Calculated properties

[LDA] hexagonal cadmium selenide: volume = 27.5 Å³ per atom; vs experiment: volume = 28.05 Å³/atom (diffraction)
[PBEsol] cubic PbHfO3 in Pm-3m: lowest optical phonon at the zone centre (negative if imaginary) = -111.8 cm⁻¹
[PET-OMat-S (machine-learned potential)] Cd in Fm-3m: volume = 22.7 Å³ per atom; vs experiment: Cd (P63/mmc): volume = 21.59 Å³/atom (diffraction)
[PBEsol] La2FeAlO6 in P4/mmm, #123, P = 5 GPa: change in volume = -2.295 %
[PBEsol] Nb2CGe in R-3m, #166: density of states within about 0.2 eV of the Fermi level = 0.595 states/eV per atom, mean Fermi velocity = 4.847 10⁵ m/s
[PBEsol] CdBrI, 2D form, biaxially strained in plane by +0.8% (remark: doubtful): electron affinity = 3.93 eV
[PBE] IrCoSi4 in R-3m, #166, P = 16 GPa: volume = 13.3 Å³ per atom
[PBE] zirconium silicon selenide (ZrSiSe) in P4/nmm, #129, at the lattice parameters of ZrSiS: shear modulus (Hill average) = 96.54 GPa, Young's modulus (Hill average) = 241.4 GPa, elastic constant C11 = 269.9 GPa, elastic constant C12 = 109.2 GPa, elastic constant C13 = 112.8 GPa, elastic constant C33 = 243.0 GPa
[r2SCAN] ordered Sc0.75In0.25N in Pm-3m, #221, P = 20 GPa: lowest optical phonon at the zone centre (negative if imaginary) = 174.3 cm⁻¹
[HSE06@PBE] CaMgGe in F-43m, #216, -3% (111) biaxial strain: computed smallest direct gap = 1.619 eV
[PBE] GePb3C3Sn in R3m, #160 (remark: doubtful: it includes the strain energy of another functional's geometry): formation energy = 1.10 eV per atom
[r2SCAN] titanium orthosilicate (TiSiO4) in P2, #3, -0.5% (001) biaxial strain (remark: doubtful): electron effective mass = 5.84 electron masses
[PBE] InAlNSb in R3m, #160, [0001]–[1-100] shear strain: +1.5%: density of states within about 0.2 eV of the Fermi level = 0.245 states/eV per atom, energy relative to the unstrained cell = 0.339 meV/atom, shear stress = 0.334 GPa
[PBE0@PBE] ordered Ga0.5Al0.5N in P3m1, #156, -2.4% (11-20) biaxial strain: computed band gap = 4.76 eV
[PBEsol] RuCoNiSi6 in I4mm, #107: density of states within about 0.2 eV of the Fermi level = 0.367 states/eV per atom
[SCAN] cubic SrZrO3 in Pm-3m: lowest optical phonon at the zone centre (negative if imaginary) = -70.66 cm⁻¹
[PBE] HfZrO4 in P-4m2, +3% uniaxial strain along [110], other dimensions held (remark: doubtful): hole mass (harmonic mean over directions) = 1.465 m_e
[r2SCAN+rVV10] Tl3SbTe3 in R3m, #160, [0001]–[11-20] shear strain: +6.75%: computed band gap = 0.33 eV
[PET-OMat-S+D3(BJ) (machine-learned potential)] gallium antimonide (GaSb) (remark: without LO-TO splitting): highest zone-center phonon = 222 cm⁻¹; vs experiment: highest zone-centre phonon = 226 cm⁻¹ (by Raman scattering, on a bulk sample)
[PBE] In2GeSiO7 in Cm, #8, -0.75% (100) biaxial strain: energy relative to the unstrained cell = 0.866 meV/atom, mean in-plane stress, positive in tension = -1.452 GPa
[PBE] zinc-blende GaN in F-43m (remark: without LO-TO splitting): highest zone-center phonon = 513 cm⁻¹; vs experiment: highest zone-centre phonon = 552 cm⁻¹
[GW (G₀W₀@PBE)] barium titanate (BaTiO3) in Amm2, #38, under uniaxial strain of +1% in the [010] direction: computed smallest direct gap = 4.717 eV; vs experiment: unstrained BaTiO3 (tetragonal, P4mm): smallest direct gap = 3.13 eV (single crystal, 298 K, from k^2 extrapolation, optical absorption edge)
[PBEsol] In2ZnSnO4 in P-3m1, #164: formation energy = -1.09 eV per atom
[PBE] TmLa in P-6m2, #187: density of states within about 0.2 eV of the Fermi level = 4.576 states/eV per atom, mean Fermi velocity = 0.885 10⁵ m/s, spin polarisation near the Fermi level = -70.04 %, largest spin moment on one atom = 1.255 μB
[PBE] C in Fd-3m: static dielectric constant = 5.9; vs experiment: static permittivity = 5.7 (diamond, CVD)
[PBE] C-type lutetium pyrosilicate: volume = 12.7 Å³ per atom; vs experiment: volume = 12.51 Å³/atom (293 K, diffraction)
[AM05] ordered LaAl0.5Ga0.5S3 in P4/mmm, #123 (remark: doubtful): density of states within about 0.2 eV of the Fermi level = 0.157 states/eV per atom
[revTPSS] IrPt2 in Immm, #71, +1% (001) biaxial strain (remark: doubtful: the average over energy may be far from the value at the Fermi level itself, and can even change the other way): density of states within about 0.2 eV of the Fermi level = 1.710 states/eV per atom
[PBE] diamond cubic tin: density of states within about 0.2 eV of the Fermi level = 0.088 states/eV per atom
[HSE06@PBE] zinc oxide (ZnO), under uniaxial strain of +1.5% in the [11-20] direction: computed smallest direct gap = 2.556 eV; vs experiment: unstrained ZnO (P63mc): band gap = 3.37 eV (300 K)
[PBEsol] Y2GaAlAs4 in Cm: computed smallest direct gap = 0.604 eV
[r2SCAN] LaHfNO2 in Imma, #74 (remark: doubtful): electron effective mass = 0.70 electron masses